Simulation summary

When monoclinic tridymite (SiO2) (Cc) is calculated with HSE06, the computed minimum direct energy gap is 7.52 eV. When SiO2 (P42/mnm) is measured, the optical gap is 8.75 eV (single crystal, 290 K, optical absorption threshold).

When high-temperature barium germanate is calculated with HSE06, the computed minimum direct energy gap is 5.55 eV.

When Ba11O23W4 (#1) is calculated with HSE06, the computed minimum direct energy gap is 4.59 eV.

We ran HSE06 on S4SeZn5 (#119) and found that its computed minimum direct energy gap is 2.96 eV, its computed E_gap with SO coupling is 2.88 eV, its volumetric mass density is 4.31 g cm⁻³ and its decomposition energy (negative if stable) is 6 meV atom⁻¹.